Calculated properties

GeSiC2 [P-6m2] (+0.75% biaxial strain in the (0001) plane) was studied in PBE0@PBE, where its calculated band gap equals 2.67 eV. Within PET-OMAD-S (machine-learned potential), Nb2TaRu3 [P4/mmm] is found to have a volume of 15.5 Å³/atom. cadmium(II) sulfate (CdSO4) [Cmcm] was studied in GGA-PBE, where its volume equals 13.1 Å³/atom. Measurements on CdSO4 (Pmn21) find a volume of 12.12 Å³/atom (diffraction). Within GGA-PBEsol, Sc3In2Al3N8 [Cm] (Cm order with 67% unlike pairs) is found to have a hole mass (harmonic mean over directions) of 0.624 m_e and an energy relative to the C2/m order with 33% unlike pairs of 46.03 meV/atom. Within MS2, B2 WMo is found to have a volume of 15.5 Å³/atom. Within GGA-PBEsol, L21 LaCu2In (-4.5% uniaxial strain along [111]) is found to have a density of states within about 0.2 eV of the Fermi level of 0.385 states/eV per atom, a mean Fermi velocity of 5.065 10⁵ m/s, an energy relative to the unstrained cell of 11.19 meV/atom and a uniaxial stress, positive in tension of -4.685 GPa. Within GGA-PBE, nickel (Ni) [Fm-3m] is found to have an elastic Debye temperature of 483.4 K. As measured, it has a Debye temperature of 390 K (bulk value). Ni2AuBi [Fm-3m] was studied in MACE-MPA-0 (machine-learned potential), where its lowest optical phonon at the zone centre (negative if imaginary) equals 88.07 cm⁻¹. Cd2Sc2InGaO8 [C2/m] (-2% biaxial strain in the (010) plane) was studied in rev-vdW-DF2, where its electron effective mass equals 0.25 m_e. Within HSE06, a freestanding sheet of GeSnS2Se2 is found to have a calculated band gap of 0.96 eV. Within HSE06@PBE, Cd2Zn2S3Se [P3m1] (on the lattice of Mg2Zn2S3Se) is found to have a calculated smallest direct gap of 2.248 eV. Within PBE+D4, a freestanding sheet of diarsenic trisulfide (As2S3) (-2% uniaxial strain in its plane, at right angles to a shortest lattice vector) is found to have an ionization potential of 5.69 eV. K2TaNbO6 [Fm-3m] was studied in GGA-PBEsol, where its volume equals 12.7 Å³/atom. Na4SnO3 [Cc] (-0.8% biaxial strain in the (100) plane) was studied in PBEsol+D3(BJ), where its hole mass (harmonic mean over directions) equals 2.104 m_e, its energy relative to the unstrained cell equals 0.377 meV/atom and its mean in-plane stress, positive in tension equals -0.660 GPa. Within RPBE, Cu2InAlO4 [P-3m1] is found to have an elastic constant C33 of 372.6 GPa, an elastic constant C44 of 18.26 GPa, a Poisson's ratio (Hill average) of 0.355, a longitudinal speed of sound in a polycrystal of 5.742 km/s, a transverse speed of sound in a polycrystal of 2.726 km/s and an elastic Debye temperature of 393.0 K. Within HSEsol, InGaN2 [R3m] is found to have a calculated smallest direct gap of 1.063 eV. When In0.5Ga0.5N (alloy, wurtzite, P63mc) is measured, the band gap is 1.75 eV (film, 295 K, optical absorption). Within GGA-PBEsol, cubic perovskite strontium ferrate(IV) [Pm-3m] (no spin) is found to have a volume of 10.6 Å³/atom. Within MACE-MPA-0 (machine-learned potential), GaB2AsSb2 [P3m1] (remark: doubtful: it relaxed to a cell whose proportions differ from the given one's by over 8%) is found to have an elastic constant C44 of 25.47 GPa. cooperite (platinum monosulfide) (+1% biaxial strain in the (100) plane) was studied in GFN1-xTB (tight binding), where its volume equals 18.7 Å³/atom. When unstrained PtS (P42/mmc) is measured, the volume is 18.36 Å³/atom (diffraction). Cd2Sn2SSe3 [R3m] (+1% biaxial strain in the (10-10) plane) was studied in PET-MAD-S 1.6 (machine-learned potential), where its volume equals 24.6 Å³/atom. SiSb [P6_3/mmc] was studied in r²SCAN (remark: doubtful), where its density of states within about 0.2 eV of the Fermi level equals 0.151 states/eV per atom and its mean Fermi velocity equals 6.131 10⁵ m/s. Within GGA-PBE, AlGa3Bi4 [P-43m] (on the lattice of AlGa3Sb4) is found to have a calculated band gap of 0.00 eV. La3CrO6 [Cmc2_1] was studied in r²SCAN, where its largest spin moment on one atom equals 2.730 μB. titanium(II) sulfide (TiS) [P-6m2] (+1% uniaxial strain along [0001]) was studied in PET-OMAD-S (machine-learned potential), where its energy relative to the unstrained cell equals 1.372 meV/atom and its uniaxial stress, positive in tension equals 2.944 GPa. Within PBE+U, Cu2CoSiO4 [Pmn21] is found to have a largest spin moment on one atom of 2.670 μB. Within GGA-PBEsol, a sheet of VPS4 is found to have a work function of 5.18 eV. CoNiCu2 [Pmm2] was studied in MACE-MPA-0 (machine-learned potential), where its shear modulus (Hill average) equals 70.22 GPa, its Young's modulus (Hill average) equals 183.8 GPa, its Poisson's ratio (Hill average) equals 0.309, its longitudinal speed of sound in a polycrystal equals 5.339 km/s, its transverse speed of sound in a polycrystal equals 2.808 km/s and its elastic Debye temperature equals 415.3 K. Cd6SSe4Te [P3m1] was studied in LDA, where its calculated band gap equals 0.00 eV. Within r2SCAN+rVV10, SnWS2Se2 [P-6m2] is found to have a density of states at the Fermi level of 0.288 states/eV per atom. Within LDA, Al3BN4 [P3m1] (at 6 GPa) is found to have a lattice constant a of 2.937 Å, a lattice constant c of 9.508 Å, a density of 3.455 g/cm³, a mean distance to the nearest neighbour of 1.732 Å, a shortest distance from B to its first shell of neighbours of 1.501 Å and a longest distance from B to its first shell of neighbours of 1.501 Å. Within CHGNet 0.3.0+D3(BJ) (machine-learned potential), RbKMnF4 [I4mm] is found to have a shear modulus (Hill average) of 15.81 GPa, a Young's modulus (Hill average) of 42.29 GPa, an elastic constant C11 of 86.95 GPa, an elastic constant C12 of 24.40 GPa, an elastic constant C13 of 24.46 GPa and an elastic constant C33 of 70.93 GPa. PZT 50/50 (Pb2ZrTiO6) [P4mm] was studied in GGA-PBEsol, where its calculated band gap equals 2.37 eV.